Computed values

r²SCAN predicts that UC2Te [C2/m] has a volume of 21.7 Å³/atom.
r²SCAN predicts that SrAlSbTe4 [C2/m] has a volume of 37.6 Å³/atom.
r²SCAN predicts that Be2SiON2 [Pmc21] has a volume of 7.9 Å³/atom.
r2SCAN0 gives rubidium hexafluorotantalate (RbTaF6) [Fm-3m] a volume of 25.9 Å³/atom.
r²SCAN gives BaFeN2 [Cmce] (no spin) a volume of 15.5 Å³/atom.
r²SCAN predicts that KCuO [I4/mmm] has a volume of 19.5 Å³/atom. In experiments on it, the volume is 19.82 Å³/atom (diffraction).
r²SCAN predicts that EuScO3 [Pnma] has a volume of 12.6 Å³/atom. Experiment gives it a volume of 12.59 Å³/atom (diffraction).
r²SCAN predicts that CoFe2Se4 [C2/m] (no spin) has a volume of 17.8 Å³/atom.
r²SCAN predicts that BaZnSb2 [P4/nmm] has a volume of 30.4 Å³/atom.
HSE06 gives Ruddlesden–Popper Ba3Zr2O7 a volume of 15.9 Å³/atom.
r2SCAN+rVV10 predicts that Na2Ru(OH)6 [P-1] has a volume of 8.6 Å³/atom.
r²SCAN predicts that B1 lithium chloride has a volume of 16.7 Å³/atom. When LiCl (Fm-3m) is measured, the volume is 17.00 Å³/atom (diffraction).
r²SCAN gives RbOsF6 [R-3] a volume of 15.9 Å³/atom.
r2SCAN+rVV10 predicts that Mg8O7(OH)2 [P-1] has a volume of 8.9 Å³/atom.
r²SCAN predicts that BaRhPd4As3 [Cmcm] has a volume of 18.7 Å³/atom.
r2SCAN+U+rVV10 gives MnTi2Cl6 [C2/m] a volume of 22.9 Å³/atom.
r2SCAN+D3 gives MgBr2·9H2O [C2/c] a volume of 9.8 Å³/atom.
PBEsol predicts that zavaritskite (BiOF) [P4/nmm] has a volume of 14.3 Å³/atom. Measurements on it find a volume of 14.66 Å³/atom (diffraction).
r²SCAN predicts that AgTaSe3 [Cmcm] has a volume of 21.4 Å³/atom.
r²SCAN gives NaGaSn5 [C2] a volume of 31.7 Å³/atom.
r²SCAN gives SrCaCuH6 [P4/nmm] a volume of 10.5 Å³/atom.
r²SCAN gives MnFe3B [Cmcm] a volume of 10.7 Å³/atom.
r²SCAN predicts that MnFe2Ir4 [I4/mmm] has a volume of 13.5 Å³/atom.
HSE06 predicts that BaMgSbF [P4/nmm] has a volume of 26.1 Å³/atom.